Simulation summary

compound & symmetry & case & functional & remark & result & lab value \\
\hline
Hf2AuB2 & Cmmm & - & PBEsol & - & calculated band gap 0.00 eV & - \\
Ca2Cs4Te3S & Cm & - & r²SCAN & - & volume 47.4 Å³ per atom & - \\
LaAg3Ga & Cm & - & PBEsol & - & density of states within about 0.2 eV of the Fermi level 0.460 states/eV per atom; shear modulus (Hill average) 13.84 GPa; Young's modulus (Hill average) 39.23 GPa; Drude plasma energy (mean over directions) 3.968 eV; resistivity times mean free path, ρλ (mean over directions) 17.50 10⁻¹⁶ Ω m²; Poisson's ratio (Hill average) 0.417 & - \\
ScPd2 & Fddd & - & r²SCAN & - & density of states within about 0.2 eV of the Fermi level 0.442 states/eV per atom; Drude plasma energy (mean over directions) 3.769 eV; resistivity times mean free path, ρλ (mean over directions) 17.65 10⁻¹⁶ Ω m² & - \\
gallium aluminum nitride (GaAl2N3) & Immm & uniaxially strained by -2.4% along [010] & r²SCAN & - & calculated band gap 3.50 eV & GaAl2N3 (alloy, P63mc): band gap 4.87 eV (film, optical transmittance and reflectance) \\
Ga3AlPAs3 & Pmm2 & +1.5% uniaxial strain along [010] & PBEsol & doubtful & mean electronic relative permittivity 12.05; long-wavelength refractive index (mean over directions) 3.471 & - \\
PtPdZn intermetallic & I4mm & - & PBEsol & without LO-TO splitting & top optical phonon 227 cm⁻¹ & - \\
InCdPSe & R3m & - & GAM & - & elastic constant C13 25.27 GPa; elastic constant C33 91.36 GPa; elastic constant C44 19.95 GPa; Poisson's ratio (Hill average) 0.282; longitudinal speed of sound in a polycrystal 3.995 km/s; transverse speed of sound in a polycrystal 2.200 km/s & - \\
caesium lithium sulphate & F-43m & - & PBEsol & doubtful & hole mass (harmonic mean over directions) 2.788 m_e & - \\
AgNCO & Cmcm & (010) plane strained biaxially by +1.6% & LDA & doubtful: it relaxed to a cell whose proportions differ from the given one's by over 8% & energy relative to the unstrained cell 0.586 meV/atom; mean in-plane stress, positive in tension 0.649 GPa & - \\
titanium molybdenum nitride (TiMoN) & P31m & - & vdW-DF-C09 & doubtful: it includes the strain energy of another functional's geometry & energy of formation -1.27 eV per atom & - \\
MnPd2 intermetallic & Immm & - & TPSS & not the ground state & net moment 1.52 μB per atom & - \\
Ti4BO & P2/m & - & r²SCAN & - & density of states within about 0.2 eV of the Fermi level 0.771 states/eV per atom & - \\
Tl2RbCO3F & P21/m & - & HSE06 & - & density 5.990 g/cm³; mean distance to the nearest neighbour 1.968 Å; lattice constant a 7.538 Å; lattice constant b 6.247 Å; lattice constant c 7.660 Å; β of the conventional cell 118.2 ° & - \\
strontium disilicide & P-3m1 & - & HSE06 & doubtful: it includes the strain energy of another functional's geometry & energy relative to the I41/amd structure -30.29 meV/atom & - \\
Ni3In2Bi intermetallic & P-6m2 & - & BEEF-vdW & without LO-TO splitting & top optical phonon 203 cm⁻¹ & - \\
SnCd3S2Se2 & Cmmm & - & PBEsol & - & elastic Debye temperature 260.1 K & - \\
hafnium titanium sulfide (HfTi2S3) & P-62c & - & PBEsol & - & energy of formation -1.64 eV per atom & - \\
2H-CuScO2 & - & uniaxially strained by -2% along [0001] & PBEsol & - & lowest optical phonon at the zone centre (negative if imaginary) 38.29 cm⁻¹; mean electronic relative permittivity 6.099; long-wavelength refractive index (mean over directions) 2.470; birefringence (extraordinary less ordinary index) -0.180 & - \\
WNbC2 & Amm2 & - & SCAN & - & density of states within about 0.2 eV of the Fermi level 0.596 states/eV per atom & - \\
tantalum tungsten boride (Ta2WB6) & R-3m & - & r2SCAN+rVV10 & - & density of states within about 0.4 eV of the Fermi level 0.341 states/eV per atom & - \\
Ag2AsOF5 & Imm2 & - & TM & - & calculated band gap 1.25 eV & - \\
V4I5Br3 & Cm & - & MACE-MPA-0+D3(BJ) (machine-learned potential) & not the ground state & energy of formation -0.83 eV per atom & - \\
BaIrAs2 & R-3m & - & HSE06 & - & density of states within about 0.2 eV of the Fermi level 0.308 states/eV per atom; mean Fermi velocity 5.819 10⁵ m/s & - \\